{"compound": "Fe2PdAg", "space_group": "P4/nmm", "method": "r²SCAN", "remark": "the magnetic order is undecided", "largest atomic moment [μB]": 3.16, "magnetisation [T]": 0.00, "size of the spin polarisation at Fermi level [%]": 0.00, "lead of parallel spins over the best other order [meV per magnetic atom]": -2}
{"compound": "Sc3O5", "space_group": "P1", "method": "r²SCAN", "volume [Å³/atom]": 12.1}
{"compound": "Hf2Si", "space_group": "I4/mcm", "method": "the RPA on the bulk modulus (on r2SCAN's orbitals)", "bulk modulus by the RPA [GPa]": 152}
{"compound": "CsSrI3", "space_group": "Pnma", "system": "(101)-oriented surface", "method": "r²SCAN", "surface energy [J/m2]": 0.16}
{"compound": "Ba2AgTaO5", "space_group": "R3", "method": "r²SCAN", "calculated least direct gap [eV]": 2.61}
{"compound": "LiBeP", "space_group": "P6_3/mmc", "method": "r²SCAN", "volume [Å³/atom]": 14.1, "experiment": "LiBeP (P4/nmm): volume 13.15 Å³/atom (diffraction)"}
{"compound": "Ga2N", "space_group": "P2221", "method": "r²SCAN", "net moment [μB/atom]": 0.00}
{"compound": "Ag3ScGeO5", "space_group": "Cmc2_1", "method": "r²SCAN", "energy of formation [eV/atom]": -1.56}
{"compound": "KAl2TaO6", "space_group": "C2/m", "method": "HSE", "calculated band gap [eV]": 4.39}
{"compound": "NaCoAs", "space_group": "P4/nmm", "method": "r²SCAN", "shear modulus [GPa]": 31, "Young's modulus [GPa]": 76}
{"compound": "RuAu3P3", "space_group": "Pm", "method": "r2SCAN+rVV10", "energy of formation [eV/atom]": -0.27}
{"compound": "La3MnFe2C6", "space_group": "Amm2", "method": "r²SCAN", "energy of formation [eV/atom]": -0.22}
{"compound": "Ca2PtIrF8", "space_group": "C2/m", "method": "HSE", "density [g/cm³]": 5.84}
{"compound": "Mn3Ir2Al", "space_group": "Fd-3m", "system": "(110) surface", "method": "r²SCAN", "surface energy [J/m2]": 1.83}
{"compound": "Mn5PtAs2", "space_group": "Amm2", "method": "r2SCAN+rVV10", "remark": "the magnetic order is undecided", "net moment [μB/atom]": 0.00}
{"compound": "Nb3Fe3B", "space_group": "Fd-3m", "method": "r²SCAN", "largest atomic moment [μB]": 2.72, "magnetisation [T]": 0.71, "size of the spin polarisation at Fermi level [%]": 7, "lead of parallel spins over the best other order [meV per magnetic atom]": 158}